r²SCAN+rVV10 run on GeO2 (I41/amd, tetragonal) finished: energy of formation = -1.80 eV per atom [measured: GeO2 (phase not stated): formation enthalpy = -538 kJ/mol (298 K)]
r²SCAN+rVV10 run on MgLiI3 (C2/m, monoclinic) finished: theoretical least direct gap = 3.70 eV
Our DFT code (r²SCAN) run on beryllium-doped c-BN with a doping level of 10^18.78/cm³, grown in a hydrogen ambient at 10^0 bar (T_growth = 900 °C, anion share = 1) (remark: hydrogen from H2 or its compound with the anion, whichever gives it the lower chemical potential; an upper limit) finished: log10 of the compensating charge per cm³ = 12
r2SCAN run on alpha-Ba2P2O7 finished: net moment = 0.00 μB per atom
PBEsol run on 10 µm thick 2H-BP layer with a doping concentration of 3.5 × 10¹⁵ cm⁻³ finished: energy above the binaries = 7.2 meV per atom
r2SCAN run on chalcopyrite BeCN2 finished: bulk modulus = 332 GPa
VASP (PBEsol) run on (Mg, S)-codoped GaAs (10^20.52 and 10^17.3 cm⁻³, respectively) grown at 1000 °C and an anion share of 0.6 finished: log10 of the holes per cm³ = 20.45, log10 of the compensating charge per cm³ = 19.21, log10 of the solubility per cm³ = 19.99, supersaturation = 0.278 eV
r²SCAN+rVV10 run on AlZr3 (Pm-3m, cubic) finished: density = 6.01 g/cm³, energy above competing phases = -12 meV/atom, cohesive energy = 5.73 eV/atom, states at Fermi level = 0.67 per eV per atom [measured: density = 5.971 g/cm³ (X-ray density)]
r2SCAN run on Cu3KS2 (P-3m1, trigonal) finished: volume = 23.3 Å³ per atom [measured: Cu3KS2 (C2/m): volume = 18.23 Å³/atom (diffraction)]
r2SCAN run on Ga2NaF7 (P1, triclinic) finished: volume = 13.0 Å³ per atom
r2SCAN run on MoB2P4 (R3m, rhombohedral) finished: theoretical least direct gap = 1.05 eV
r2SCAN run on NiCoGd3 (C2/m, monoclinic) finished: density = 8.41 g/cm³, energy above competing phases = 16 meV/atom, cohesive energy = 4.43 eV/atom, states at Fermi level = 0.79 per eV per atom
rev-vdW-DF2 run on PbSbO2Cl (I4mm) finished: volume = 18.7 Å³ per atom [measured: PbSbO2Cl (Cmcm): volume = 18.69 Å³/atom (diffraction)]
r²SCAN+rVV10 run on ScAgSe2 (R-3m, rhombohedral) finished: net moment = 0.00 μB per atom
r²SCAN+rVV10 run on Sr2SnSe3 (Imm2) finished: density = 4.94 g/cm³, energy above competing phases = 34 meV/atom, cohesive energy = 4.29 eV/atom
r2SCAN run on Rb3CaH5 (P4/mmm) finished: density = 2.44 g/cm³, energy above competing phases = 5 meV/atom, cohesive energy = 2.17 eV/atom
r2SCAN run on ScTbH4 (P4/mmm, tetragonal) (remark: 4f moments left out) finished: net moment = 0.00 μB per atom
Our DFT code (PBE) run on Ca/InP(110) interface with an interlayer of 3 atomic layers of ZnSe finished: electron barrier = 0.210 eV, log10 of the density of mid-gap states = 12.51 per eV and cm², work of separation = 0.695 J/m²
Our DFT code (r²SCAN) run on Ga-doped Ge with a doping level of 10^17.9 cm⁻³ and a growth temperature of 750 °C (remark: in holes, at the solubility limit) finished: log10 of the doping limit per cm³ = 20.85
r²SCAN+rVV10 run on KCsS3 (Cmc21, orthorhombic) finished: volume = 29.7 Å³ per atom
PBE run on Tc2Th (R-3m, rhombohedral) finished: energy of formation = -0.09 eV per atom
r2SCAN run on Ga4Nb2Zr3(11-22) surface (P63/mcm, hexagonal) finished: surface energy = 1.89 J/m²
VASP (PBEsol with hybrid band edges) run on CuI containing 10^18 Li atoms/cm³, grown at 150 °C and anion richness 0.7 (0 = anion-poor, 1 = anion-rich) finished: log10 of the holes per cm³ = 18.32, acceptor level = 0.150 eV, log10 of the compensating charge per cm³ = 15.66, supersaturation = -0.255 eV
r2SCAN run on BaEuF4 (R-3m) (remark: the magnetic order is undecided) finished: net moment = 1.17 μB per atom
Our DFT code (PBE-D3) run on HF with TFA additive at 200 °C, 5000 Pa (remark: the pressure is the additive's, beside 1,000 Pa of HF) finished: helper's saddle energy on nitride = -0.64 eV, helper's share of the nitride's rate = 0.97, log10 of the nitride's etch rate in nm/min = 0.97, log10 of the selectivity for nitride = 5.35
LDA against the same mixture run on BaNiSn3 (I4mm), compare: mixture finished: energy in LDA above the mixture of its competing phases = -36 meV per atom
HSE06 run on YNa3H2O2 (R-3m, rhombohedral) finished: theoretical band gap = 4.72 eV
r2SCAN run on Pt2TiH (I-4m2, tetragonal) (remark: the magnetic order is undecided) finished: largest atomic moment = 0.54 μB, magnetisation = 0.15 T, size of the spin polarisation at Fermi level = 22 %, lead of parallel spins over the best other order = 0.4 meV per magnetic atom
r²SCAN+rVV10 run on WOSe2 (P4/nbm, tetragonal) finished: net moment = 0.00 μB per atom
RPBE run on ZnPtHo2(110) surface (Fm-3m, cubic) finished: adsorption energy of N by RPBE = -0.92 eV
HSE06+D3 run on FrSbO3 (Fd-3m) finished: theoretical least direct gap = 1.42 eV, density = 8.25 g/cm³, energy above competing phases = 153 meV/atom
r2SCAN run on Ni2ZrTbSb2 (R3m, rhombohedral) finished: energy of formation = -0.86 eV per atom